Ga2SbBr [P-6m2]
functional: rev-vdW-DF2
formation energy: -0.21 eV atom⁻¹

trigonal In3GaTe2S2 [No. 156], +0.75% biaxial strain in the (0001) plane
functional: PBE+D3(BJ)
hole eff. mass (directional harmonic avg.): 0.198 m_e
E_strained − E_unstrained: 0.719 meV per atom
average in-plane stress (tensile positive): 0.542 GPa

B2 ZrRu
functional: DFT (PBEsol)
remark: without LO-TO splitting
highest optical phonon frequency at Γ: 192 cm-1

Cu3Au-type Ni3Pt
functional: rVV10
B0: 194 GPa

orthorhombic CrTaO4 (chromium tantalate) [No. 31], no spin
functional: DFT (PBEsol)
E − E(FM start): 798.2 meV per Cr atom

monoclinic Nb4Co7Cu [No. 10]
functional: DFT (PBE)
unit-cell edge length a: 4.750 Å
unit-cell edge length b: 4.793 Å
unit-cell edge length c: 6.746 Å
ρ_calc: 9.166 g/cm3
mean distance to the closest neighbouring atom: 2.493 Å
conventional unit cell angle β: 90.70 deg

rhombohedral YSc2Ga2N5 [No. 166]
functional: DFT (PBEsol)
computed minimum vertical band gap: 1.502 eV

cubic K2SeBr6 (potassium hexabromoselenate) [No. 225], -2% uniaxial strain along [110]
functional: DFT (LDA)
cell volume per atom: 28.3 Å^3/atom
experimental value: unstrained K2SeBr6 (Fm-3m): volume 30.91 Å³/atom (diffraction)

orthorhombic CaZn3O4 [No. 25]
functional: HSE06@PBE
computed bandgap: 2.97 eV

SnZnSe2 [P-6m2]
functional: r²SCAN+rVV10
electron band mass: 0.60 m_e

CaBaHf2O6 [P4/mmm]
functional: SevenNet-l3i5+D3(BJ) (machine-learned potential)
lowest zone-centre optic mode frequency (negative when imaginary): -121.4 cm-1

rhombohedral Sb2FeGaO6 [No. 146], -2% biaxial strain in the (0001) plane
functional: DFT (PBE)
magnetic moment per atom: 0.50 μB per atom

monoclinic Al3GaO6 [No. 8], +4.5% biaxial strain in the (010) plane
functional: PET-OMAD-S (machine-learned potential)
cell volume per atom: 10.5 Å^3/atom

orthorhombic V2HfTa2C5 [No. 71]
functional: AM05
remark: doubtful: the k-mesh, or the interpolation on it, may be too coarse
D(E) averaged from about 0.2 eV below to about 0.2 eV above EF: 0.378 states/eV per atom

AuHO2, free-standing 2D crystal
functional: DFT (PBE)
remark: doubtful
CBM depth below vacuum: 5.07 eV

marcasite-type osmium diphosphide [No. 58], +1.6% uniaxial strain along [010]
functional: DFT (r2SCAN)
remark: doubtful
static dielectric constant ε0: 27.4